1. pyrite-type GeN2, +0.5% isotropic strain within the (001) plane: DFT (r2SCAN) volume 9 Å³ per atom
2. TiSi2C3 (Cmc21): DFT (r2SCAN) volume 11 Å³ per atom
3. Lu6TaO12 (R-3): DFT (r2SCAN) volume 13 Å³ per atom
4. TaMoCN (P3m1), -1% biaxial strain in the (0001) plane: SevenNet-0 (machine-learned potential) volume 11 Å³ per atom
5. C10H4Cl2N2S (P-1), at 1.5 GPa: rVV10 volume 11 Å³ per atom [lab value: C10H4Cl2N2S (P-1) at ambient pressure: volume 13.25 Å³/atom (299 K, diffraction)]
6. Hf3B4 (Immm), at 10 GPa: hybrid DFT (HSE06) volume 11 Å³ per atom
7. Ta3Ge (I-4), +1.5% biaxial strain in the (001) plane: PET-OMAD-S (machine-learned potential) volume 17 Å³ per atom
8. C20Br14N4 (P-1), at 3 GPa: r²SCAN+D3(BJ)-ATM volume 17 Å³ per atom
9. Mn3Pt (Pm-3n), 120° spin configuration: DFT (PBEsol) volume 12 Å³ per atom [lab value: Mn3Pt (Pm-3m): volume 14.08 Å³/atom (diffraction)]
10. Ta3MoC4 (I4/mmm): DFT (PBEsol) volume 11 Å³ per atom
11. In3AlN2As2 (Pmm2): r²SCAN-L volume 20 Å³ per atom
12. Ba2Cu2AsSbF2 (P4mm), -2.4% biaxial strain in the (001) plane: PET-MAD-S 1.6 (machine-learned potential) volume 21 Å³ per atom
13. Cu6SnTeS8 (F-43m): DFT (PBEsol) volume 19 Å³ per atom
14. W2TiMoS8 (P3m1), -1.6% isotropic strain within the (0001) plane: rev-vdW-DF2 volume 18 Å³ per atom
15. C4H10Cl2N6O4Zn (P21/c), at 8 GPa: MACE-MPA-0 (machine-learned potential) volume 9 Å³ per atom [lab value: C4H10Cl2N6O4Zn (P21/c) at ambient pressure: volume 10.23 Å³/atom (diffraction)]
16. Ga5N4P (I-4m2), +1% isotropic strain within the (001) plane: GFN1-xTB (tight binding) volume 15 Å³ per atom
17. LaCoZn (P-62m): DFT (r2SCAN) volume 19 Å³ per atom
18. YHfGe (I4/mmm): DFT (r2SCAN) volume 23 Å³ per atom
19. MgLu2O4 (Cmce): hybrid DFT (HSE06) volume 12 Å³ per atom
20. InGa2BN4 (R3m): PET-OMat-S (machine-learned potential) volume 11 Å³ per atom
21. Mo2CoGe (F-43m): SevenNet-0 (machine-learned potential) volume 14 Å³ per atom
22. In4GaP4As (I-4m2): mBEEF volume 25 Å³ per atom
23. ytterbium(II) chloride (YbCl2) (Pnnm): MS-PBEl volume 28 Å³ per atom [lab value: YbCl2 (Pbca): volume 25.61 Å³/atom (diffraction)]
24. BaAl2ZrO6 (P4/mmm): DFT (PBEsol) volume 10 Å³ per atom
25. rock-salt CdTe (Fm-3m), +1.5% biaxial strain in the (111) plane: DFT (PBEsol) volume 27 Å³ per atom [lab value: unstrained CdTe (F-43m): volume 34.01 Å³/atom (diffraction)]
26. PbSiGe2 (Amm2): r²SCAN+rVV10 volume 26 Å³ per atom
27. In2B2P3As (P3m1): OFR2 volume 18 Å³ per atom
28. InGaS3 (P63/mmc): MACE-MPA-0 (machine-learned potential) volume 22 Å³ per atom
29. ZnY2Pd3 (P4/mmm), -2% biaxial strain in the (001) plane: DFT (LDA) volume 18 Å³ per atom
30. BaClI (C2/m): r²SCAN+rVV10 volume 41 Å³ per atom
31. Ba2AgSbO6 (I4/m): DFT (r2SCAN) volume 15 Å³ per atom
32. Rh7Al (Fm-3m), -0.75% biaxial strain in the (001) plane: PET-MAD-S 1.6 (machine-learned potential) volume 14 Å³ per atom